Computed values

Q: What does r2SCAN give for triclinic Cu2HgSiS2TeSe (space group P1)?
A: The atomic volume is 22.1 Å³ per atom.

Q: What does PBEsol give for monoclinic ordered Ba0.5Sr0.5V2MoO8 (space group C2/m)?
A: The atomic volume is 15.2 Å³ per atom.

Task: estimate the HSE06 result for LiFeHf2O6 (space group R3).
Answer: atomic volume 11.4 Å³ per atom

Task: estimate the HSE06 result for rock-salt LaN (space group Fm-3m).
Answer: atomic volume 18.5 Å³ per atom
As measured, LaN (Fm-3m) has a volume of 18.30 Å³/atom (diffraction).

Task: estimate the SG4 result for orthorhombic Zr3Ni4SiGe3 (space group Imm2).
Answer: atomic volume 14.6 Å³ per atom

Task: estimate the r2SCAN result for monoclinic Ag8CuSn2 (space group C2/m).
Answer: atomic volume 17.8 Å³ per atom

Q: What does r2SCAN+SOC give for orthorhombic Pt4ZnAu3 (space group Fmm2)?
A: The atomic volume is 15.8 Å³ per atom.

Task: estimate the rev-vdW-DF2 result for triclinic RhMnSe4 (space group P-1).
Answer: atomic volume 19.6 Å³ per atom

Q: What does PET-OMAD-S+D3(BJ) (machine-learned potential) give for monoclinic InAlGaSe3 (space group Cm)?
A: The atomic volume is 24.2 Å³ per atom.

Q: What does PBEsol give for orthorhombic VRh5 (space group Amm2)?
A: The atomic volume is 13.3 Å³ per atom.

Task: estimate the PBEsol result for monoclinic Pt8PdCu2 (space group C2/m).
Answer: atomic volume 14.4 Å³ per atom

Q: What does SevenNet-l3i5 (machine-learned potential) give for monoclinic ordered Mg0.25Cd0.125Zn0.625O (space group Pm)?
A: The atomic volume is 12.9 Å³ per atom.

Task: estimate the HSE06 result for orthorhombic Ga2AlN2P (space group Imm2).
Answer: atomic volume 13.7 Å³ per atom

Q: What does r2SCAN+D3(BJ) give for monoclinic InRhF6 (space group C2/m)?
A: The atomic volume is 13.1 Å³ per atom.

Q: What does HSE06 give for cubic ordered ZrRhSb0.75As0.25 (space group P-43m)?
A: The atomic volume is 20.0 Å³ per atom.

Task: estimate the BLYP+D3 result for monoclinic BaSeAsPO8 (space group Cm).
Answer: atomic volume 15.0 Å³ per atom